Simulation summary

formula; space group; case; functional; remark; result; experimental value
Al3Cu2; #164; (10-10) facet, 10.8-Å-thick slab; PBE+D3(BJ); doubtful: the k-mesh, or the interpolation on it, may be too coarse; density of states within about 0.2 eV of the Fermi level 0.377 states/eV per atom; -
ordered Ta0.5Nb0.5Te4; #89; (100) facet, 19.4-Å-thick slab; PBEsol; -; surface energy 0.2 J/m2; -
Ga2La; #191; (11-20) facet, 10.7-Å-thick slab; PBEsol; -; work function 3.9 eV; -
TiO2(B); C2/m; (100) surface, 5.9 Å film; rev-vdW-DF2; doubtful: it includes the strain energy of another functional's geometry; surface energy 0.6 J/m2; TiO2 (rutile, P42/mnm): mean surface energy 2.2 J/m² (anhydrous surface)
AsGa3P2; #119; (100) facet, 3.9-Å-thick slab; PBEsol; -; ionization potential 5.3 eV; -
CoWP; Pnma; -; vdW-DF; -; volume 13 Å³/atom; -
SnGeSSe3; Pm; -; r²SCAN+D3(BJ); doubtful; electron effective mass 0.45 m_e; -
CdS; #194; (11-20) facet, 3.8-Å-thick slab; r²SCAN+D3(BJ); -; computed band gap 2.4 eV; bulk CdS (hexagonal): band gap 2.5 eV (direct, bulk)
ordered Sn0.5Si0.5O2; #113; neutral v_Si defect, 24-atom host supercell; HSEsol; -; "computed widest gap near the Fermi level 1.670 eV; computed gap between filled and empty levels 0.433 eV; net spin moment of the cell 3.999 μB; largest spin moment on one atom 0.708 μB"; -
CoCu; C2/m; (100) surface, 8.1 Å film; EAM (force field); -; surface energy 1.7 J/m2; -
eta-AuSn4; #68; (001) facet, 9.8-Å-thick slab; PBEsol; -; work function 4.4 eV; -
yavapaiite-type BaMoO8P2; -; -; MS2; -; "density of states within about 0.4 eV of the Fermi level 0.207 states/eV per atom; spin polarisation near the Fermi level 100 %; largest spin moment on one atom 1.760 μB"; ordered moment 1.42 μB (for Mo, with a calculated covalent form factor, at 1.5 K, by neutron diffraction, on a powder)
Zr; #225; (001) facet, 11.3-Å-thick slab; PBE; -; work function 3.8 eV; Zr (phase not stated): work function 4.12 eV (Richardson plot, bulk metal, thermionic emission)
CuO2Pb; #99; -; rev-vdW-DF2; doubtful; density of states within about 0.2 eV of the Fermi level 0.274 states/eV per atom; -
Mo2NbSe8W; #187; neutral W_Mo defect, 36-atom host supercell; r²SCAN+rVV10; -; density of states within about 0.4 eV of the Fermi level 0.226 states/eV per atom; -
As3Sn4; #166; Si_As defect (site 1 of 2), 1-in-12 replacement; r2SCAN; -; "lattice constant a 4.091 Å; lattice constant c 36.39 Å; mean distance from the doped site to its 6 nearest neighbours 2.809 Å; change in volume per atom -1.040 %"; -
ordered Sn0.2Ge0.4Si0.4; #160; Ga_Ge defect (next to 4 Ge), 8.33% Ga doping; PBE+D3(BJ); -; density of states within about 0.4 eV of the Fermi level 0.098 states/eV per atom; -
BRbSe3; #14; (001) facet, 11.9-Å-thick slab; PBE; doubtful: it includes the strain energy of another functional's geometry; surface energy 0.3 J/m2; -
wurtzite GeC; P63mc; (10-10) surface, 14.0 Å film, hydrogen-capped; PBEsol; -; "distance between the film's outermost nuclei other than H 12.09 Å; shortest distance between two atoms other than H 1.968 Å"; -
w-BN; #186; (10-10) facet, 6.6-Å-thick slab; HSE06@PBE; -; electron affinity 1.1 eV; BN (cubic, F-43m): electron affinity -0.3 eV
BaSr2Co3O6; C2; -; rigid-ion Morse (force field); -; "shear modulus (Hill average) 24.55 GPa; Young's modulus (Hill average) 66.06 GPa; highest zone-centre vibration of the computed cell 663.0 cm⁻¹; energy of mixing from BaCoO2 and SrCoO2 in the P3121 structure -0.519 meV/atom; Poisson's ratio (Hill average) 0.346; longitudinal speed of sound in a polycrystal 4.543 km/s"; -
ZnTe; F-43m; -; PBE; -; computed band gap 1.1 eV; band gap 2.26 eV
monoclinic InSe; -; nanosheet, layer number N = 1; PET-MAD-S 1.6+D3(BJ) (machine-learned potential); -; cleavage energy 0.4 J/m2; -
ordered In0.5Al0.5P0.5As0.5; #160; (11-20) facet, 6.1-Å-thick slab; PBE+rVV10L; -; computed band gap 0.4 eV; -